Formula, Symmetry, Case, Functional, Remark, Work function [eV], lab value
cubic cobalt monogermanide, -, "(001) surface, 4.6-Å-thick slab", GGA-PBEsol, -, 4.63, -
Ni, -, "(0001) film, about 8 Å thick, with Pd for the outermost Ni", r²SCAN, -, 5.13, -
Li3LaBi2, -, "(10-10) film, with a thickness of about 12 Å", MS2, doubtful, 3.70, -
zincblende gallium bismide, -, "(110) surface, 11.2-Å-thick slab", revPBE, doubtful, 3.93, -
RhCo2, "P-3m1, #164", "(10-10) surface, 4.5-Å-thick slab", GGA-PBEsol, -, 5.04, -
L21 CrCo2Al, -, "(110) surface, 6.0-Å-thick slab", WC, doubtful, 4.71, -
oP10-iron tetraboride, -, "(001) surface, 6.0-Å-thick slab", DFT-LDA, doubtful, 5.69, -
CoNi4, C2/m, "(001) surface, 15.7 Å film", WC, -, 4.43, -
IrCu3Al5, "Imm2, #44", "(010) surface, 13.0-Å-thick slab", GGA-PBEsol, -, 4.55, -
Pt2SiGe, Pmc21, "(010) surface, 12.2 Å film", rev-vdW-DF2, -, 4.69, -
tantalum disulphide, "R-3m, #166", "sheet, 2L", LDA+SOC, -, 5.38, TaS2 (P63/mmc): work function = 5.6 eV
Ag2Cu2Al, R3m, "(11-20) surface, 5.6 Å film", r²SCAN, -, 4.16, -
NiCu5, "C2/m, #12", "(100) surface, 8.2-Å-thick slab", r²SCAN+rVV10, -, 4.93, -
Co2AsI, "P-6m2, #187", "(11-20) surface, 10.8-Å-thick slab", GGA-PBE, -, 4.51, -
MnP-type CrP, Pnma, "(001) surface, 8.8 Å film", DFT-LDA, doubtful, 5.05, -
Ta2NbSi6, -, "(001) film, ~13 Å slab cut parallel to the {0001} planes of the hexagonal parent structure", GGA-PBEsol, -, 4.23, -